First-principles data

vdW-DF3-opt1 run on BN [Fmm2, orthorhombic] finished: atomic volume = 8.9 Å³/atom; vs measured: BN (F-43m): volume 5.91 Å³/atom (diffraction)